crystal; space group; case; method; calculated Eg [eV]; experimental value
rutile titanium(IV) oxide; P42/mnm; (100) surface plane, t_film = 9.2 Å; WC; 2.39; bulk TiO2 (rutile, P42/mnm): band gap 3.0 eV
Cs3RbBr2I2; I4mm; -; PBEsol; 3.63; -
W2SSe3; Pmn21; sheet, 1 layer; HSE06@PBE; 2.17; -
6H-CdI2; P3m1; sheet, 2 layers; HSE06; 3.31; bulk CdI2 (phase not stated): band gap 3.5 eV
Tl2ClBr; R-3m; -; HSE06; 2.75; -
zirconium monogermanide; Fm-3m; (001) surface plane, t_film = 5.4 Å; PBE; 0.00; bulk ZrGe (Pnma): band gap 0 eV (metallic, no gap)
CdZnPF; P-6m2; (11-20) surface, 8.1 Å film; revPBE; 1.16; -
TiAu; -; (110) film, about 7 Å thick, with Cu for the outermost Au; LDA; 0.00; -
delta-Ni2Al3; P-3m1; (0001) surface, 9.8 Å film; vdW-DF-C09; 0.00; -
aluminium antimonide; -; (110) slab, film thickness ~9 Å; HSE06@PBE; 1.38; -
ZrSSe; P3m1; 2D sheet, 4L; LDA; 0.32; bulk ZrSSe (alloy, P-3m1): band gap 1.32 eV (optical absorption)
PbSn4Te5; I4/mmm; (110) surface, 12.9 Å film; HSE06; 0.96; -
yttrium(III) oxide; Pccn; (010) surface plane, t_film = 6.1 Å; PBE; 2.75; bulk Y2O3 (Ia-3): band gap 5.6 eV (approximate)
Lu2ScAlO6; R3; -; PBEsol; 4.39; -
tetragonal tungsten silicide; -; -; WC; 0.00; WSi2 (hexagonal, P6222): band gap 0.4 eV (film, resistivity vs temperature)
GaInAsBi; P3m1; (11-20) surface plane, t_film = 6.5 Å; HSE03; 0.80; -